DFT (PBEsol) gives trigonal NbLiO3 (-1.5% biaxial strain in the (10-10) plane, other dimensions held) a static relative permittivity of 38. Experiment gives unstrained NbLiO3 (R3c) a static permittivity of 28 (single crystal, 298 K, component along modulating field).

PET-MAD-S 1.6 (machine-learned potential) gives Ti3Ta3Al2C4 (titanium tantalum aluminum carbide) [P-3m1] a Voigt–Reuss–Hill shear modulus of 124.6 GPa, a Hill Young's modulus EH of 296.9 GPa, a c11 of 315.4 GPa, a c12 of 77.95 GPa, a c13 of 92.06 GPa and a c33 of 289.4 GPa.

PET-OMat-S (machine-learned potential) gives Hf2TiCrN4 [P2/m] a compression modulus of 226 GPa.

SevenNet-l3i5 (machine-learned potential) gives TiHfGaCuO6 [R3] a ΔEf of -2.3 eV atom⁻¹.

PBE+D3(BJ) gives Ga2In6Te3Se5 [Pm] (-1% biaxial strain in the (001) plane) (remark: doubtful: the gap is so narrow that the bands may be inverted) an orientationally averaged effective hole mass (harmonic average) of 0.104 m_e.

WC predicts that a two-dimensional crystal of CrTaTe4 (chromium tantalum telluride) has a total magnetic moment per atom of 0.4 μB/atom.

PET-OMat-S (machine-learned potential) predicts that cubic CoLaO3 [Pm-3m] has an atomic volume of 11 A^3/atom. As measured, it has a volume of 11.15 Å³/atom (diffraction).

DFT (r2SCAN) gives WZ GaAs (+2.4% biaxial strain in the (0001) plane) a calculated lowest direct bandgap of 0.685 eV. As measured, unstrained GaAs (zincblende, F-43m) has a band gap of 1.43 eV.